As measured, MgSiO3 (R-3) has a C44 of 106 GPa (ilmenite, single crystal) and a C66 of 152 GPa (ilmenite, single crystal). akimotoite (MgSiO3) was studied in DFT-r2SCAN, where its C44 equals 111 GPa and its C66 equals 158 GPa.
As measured, HfV2 (Fd-3m) has a C44 of 17 GPa (200 K, sound velocity). Within DFT-r2SCAN, cubic Laves phase HfV2 is found to have a C44 of 29.2 GPa and a C66 of 55.1 GPa.
In experiments on Pt (Fm-3m), the C44 is 76.5 GPa (fcc). Within DFT-r2SCAN, Pt in Fm-3m is found to have a C44 of 54.5 GPa and a C66 of 54.5 GPa.
diopside (CaMgSi2O6) in C2/c was studied in DFT-r2SCAN, where its C44 equals 84.2 GPa and its C66 equals 78.0 GPa.
When Rh (Fm-3m) is measured, the C44 is 184 GPa (fcc, 300 K). Rh was studied in DFT-r2SCAN, where its C44 equals 195 GPa and its C66 equals 195 GPa.
Measurements on GaP (F-43m) find a C44 of 70.5 GPa (cubic, single crystal). Within DFT-r2SCAN, zinc-blende GaP in F-43m is found to have a C44 of 73.3 GPa and a C66 of 73.3 GPa.
Within DFT-r2SCAN, Ni3Si in Pm-3m is found to have a C44 of 152 GPa and a C66 of 152 GPa.
Within DFT-r2SCAN, skutterudite CoP3 is found to have a C44 of 126 GPa and a C66 of 126 GPa.
Within DFT-r2SCAN, YAP (YAlO3) is found to have a C44 of 148 GPa and a C66 of 171 GPa.
As measured, MgO (Fm-3m) has a C44 of 155.8 GPa (293 K). MgO in Fm-3m was studied in DFT-r2SCAN, where its C44 equals 159 GPa and its C66 equals 159 GPa.
Within DFT-r2SCAN, LiAlSi2O6 in C2/c is found to have a C44 of 105 GPa and a C66 of 85.4 GPa.
Measurements on LaB6 (Pm-3m) find a C44 of 84 GPa (single crystal, 200 K, ultrasonic). LaB6 in Pm-3m was studied in DFT-r2SCAN, where its C44 equals 97.3 GPa and its C66 equals 97.3 GPa.